First-principles data

crystal	symmetry	case	measured	functional	remark	result
rock-salt lead selenide (110) surface	Fm-3m	13.1 Å thick layer	PbSe (Fm-3m): electron affinity 4.2 eV	LAK	-	conduction band minimum below the vacuum level 3.51 eV
molybdenum mononitride (10-10) surface	P63/mmc	9.9 Å thick layer	-	GGA-PBE	-	γ_surf 1.90 J/m2
ordered Ge0.5Si0.5P	Cm	isolated sheet, 2-layer slab	-	HSE06@PBE	doubtful	E_vac − E_VBM 5.18 eV
ordered AlP0.8As0.2	I-4	neutral Al interstitial (Al_i), 40-atom simulation cell, with respect to the elemental phases	-	PET-OMat-S+D3(BJ) (machine-learned potential)	-	energy of formation 3.11 eV
sodium iron arsenide (100) surface	P4/nmm	7.9 Å thick layer	NaFeAs (P4/nmm): work function 2.45 eV (on the (001) face, by laser photoemission, on a cleaved crystal)	GGA-PBEsol	doubtful	electron work function 2.99 eV
zirconium	-	(0001)-cut slab, ~13 Å thick	-	GGA-PBE	-	electronic density of states near the Fermi level (within about 0.2 eV) 1.247 states/eV per atom
Al2NP (11-20) surface	P3m1	6.9 Å thick layer	-	LDA	-	conduction band minimum below the vacuum level 3.94 eV
ordered Cs0.5Rb0.5O	Imm2	-	-	GGA-PBE	-	calculated electronic band gap 1.85 eV